Simulation summary

Compound  Symmetry  System  Theory  Remark  Cell volume per atom [Å³ per atom]  measured
Pd2CuSn4  C2/m  -  GGA-PBEsol  -  20.3  -
KNiAu3C6N6  P312  -  GGA-PBEsol  -  17.3  -
Pb2ScBiO6  R-3  -  SevenNet-l3i5+D3(BJ) (machine-learned potential)  -  14.3  -
ordered MgGa0.5Al1.5O4  R3m  (10-10) in-plane biaxial strain of -2.4%  r²SCAN  -  9.3  -
Mg2GaVO6  R3  -  r²SCAN  -  9.9  -
TiZr2SSe5  P3m1  -  r²SCAN+rVV10  -  24.1  -
MnNiCu5  Cm  -  GGA-PBEsol  not the ground state  11.4  -
ZrTiSn2Se2  P4mm  -  PET-MAD-S 1.6 (machine-learned potential)  -  21.1  -
SrIr2P2  I4/mmm  +1.5% [110] uniaxial strain  PET-MAD-S 1.6 (machine-learned potential)  -  19.2  -
Cs2PdSe2  Immm  -  GGA-PBEsol  -  31.2  -
chromium dinitride  P-6m2  -  vdW-DF  -  8.2  -
niobium disulfide  P63mc  -  LDA  -  18.1  -
ordered VSnS1.5Se2.5  P3m1  ferromagnetic order  rev-vdW-DF2  -  22.0  -
rutile TaO2  P42/mnm  -  SevenNet-0 (machine-learned potential)  -  12.0  TaO2 (I41/a): volume = 11.31 Å³/atom (diffraction)
KIrSe2  P-3m1  -  SevenNet-0 (machine-learned potential)  -  24.3  -
α-lead(II) oxide  P4/nmm  -1% [100] uniaxial strain  rVV10  -  20.8  unstrained PbO (P4/nmm): volume = 19.68 Å³/atom (77 K, diffraction)
Ta3GaC2  P63/mmc  -  PET-OMAD-S (machine-learned potential)  -  13.0  -
Co5Pt2  C2/m  -  EAM (force field)  -  12.0  -
TiPtSi2  Pmmm  -2% uniaxial strain along [010]  GGA-PBEsol  -  13.9  -
CrCu5  C2/m  -  GGA-PBEsol  -  11.9  -
NaTiSe4  P21/c  (010) in-plane biaxial strain of +1%  HSE06  -  25.5  unstrained NaTiSe4 (P21/c): volume = 23.86 Å³/atom (diffraction)
PdInF6  P-1  +1.2% [100] uniaxial strain  SevenNet-0 (machine-learned potential)  -  14.6  -
ε-ditungsten carbide  -  -  AM05  -  12.3  -
CsKMgPb  Ama2  -  r²SCAN  -  44.9  -
RhBiSe  P213  at 6 GPa  r²SCAN  -  20.3  -
Ti5Cu6Al  Immm  -  HSE06  -  14.3  -
AgCd2GaSe4  Pm  -  PET-MAD-S 1.6 (machine-learned potential)  -  27.2  -
CaZnBiSb  I4/mmm  (100) in-plane biaxial strain of +0.5%  r²SCAN  -  27.1  -
CoNiAl6  P-6m2  -  EAM (force field)  -  16.4  -
RuNiCoGa  F-43m  -  LDA  -  11.6  -
Pb2MgSbP  Cmc21  -  GGA-PBEsol  -  27.3  -
TaP  I41md  -  HISS+SOC  -  15.4  -